Calculated properties

The point defect Mg_Zn in Ca₂ZnGeSi₂ (Pmm2) (substitution level 1/4) was studied in GGA-PBE, where its a-axis lattice constant equals 4.317 Å, its lattice parameter b equals 4.324 Å, its lattice parameter c equals 7.098 Å, its doped-site bond distance d_avg, averaged over the 3 nearest neighbours equals 2.511 Å and its relative change in volume per atom equals 2.241 %.
Within GGA-PBEsol, the point defect O_N (site 2 of 3) in ordered Hf₀.₂Zr₀.₈N (C2/m) (substitution level 1/15) is found to have an a-axis lattice constant of 5.556 Å, a lattice parameter b of 16.07 Å, a lattice parameter c of 3.209 Å, a doped-site bond distance d_avg, averaged over the 6 nearest neighbours of 2.335 Å and a relative change in volume per atom of 0.041 %.
Within GGA-PBE, Au substituting for Ag in Mg2PdAg (Cmmm) (under +1.2% of biaxial strain in the (110) plane, 1 in 8) is found to have an a-axis lattice constant of 4.532 Å, a lattice parameter b of 4.627 Å, a lattice parameter c of 6.722 Å, a doped-site bond distance d_avg, averaged over the 14 nearest neighbours of 3.065 Å and a relative change in volume per atom of -0.152 %.
NbP (P-6m2) (with +1.5% equibiaxial strain applied parallel to (0001)) was studied in GGA-PBEsol, where its a-axis lattice constant equals 3.340 Å and its lattice parameter c equals 3.283 Å.
Measurements on InAs (F-43m) find a = 6.058 Å (cubic). InAs was studied in GGA-PBE, where its a-axis lattice constant equals 6.187 Å.
Within GGA-PBEsol, Mg₃Sb₂ (C2/m) (with -2% equibiaxial strain applied parallel to (10-10)) is found to have an a-axis lattice constant of 8.042 Å, a lattice parameter b of 4.464 Å and a lattice parameter c of 7.041 Å.
Measurements on CoAs2 (P21/c) find a = 5.911, b = 5.868, c = 5.959 Å (powder, on the paper's own axes) and a density of 7.2 g/cm³. CoAs2 (P21/c) was studied in GGA-PBEsol, where its a-axis lattice constant equals 5.855 Å, its lattice parameter b equals 5.807 Å, its lattice parameter c equals 5.914 Å, its ρ equals 7.687 g/cm³, its average distance from each atom to its closest neighbor equals 2.310 Å and its β angle of the conventional unit cell equals 116.2 °.
Within r²SCAN, the point defect F_O (site 1 of 2) in byströmite (MgSb₂O₆) (substitution level 1/24) is found to have an a-axis lattice constant of 4.697 Å, a lattice parameter c of 9.352 Å, a doped-site bond distance d_avg, averaged over the 3 nearest neighbours of 2.156 Å and a relative change in volume per atom of 2.212 %.
CuFeOSe (P3m1) was studied in GGA-PBE (remark: not the ground state), where its a-axis lattice constant equals 3.480 Å and its lattice parameter c equals 5.987 Å.
The point defect C_N in Ga₂NAs (P3m1) (C doping level: 25%) was studied in GGA-PBE, where its a-axis lattice constant equals 3.571 Å, its lattice parameter c equals 6.231 Å, its doped-site bond distance d_avg, averaged over the 4 nearest neighbours equals 2.054 Å and its relative change in volume per atom equals -1.084 %.
Ta₄VC₅ (R-3m) was studied in GGA-PBE, where its a-axis lattice constant equals 3.136 Å and its lattice parameter c equals 38.10 Å.
The point defect Cl_C in Nb₅C₂N₃ (P-6m2) (substitution level 1/8) was studied in GGA-PBEsol, where its a-axis lattice constant equals 2.980 Å, its lattice parameter c equals 14.41 Å, its doped-site bond distance d_avg, averaged over the 6 nearest neighbours equals 2.366 Å and its relative change in volume per atom equals 1.689 %.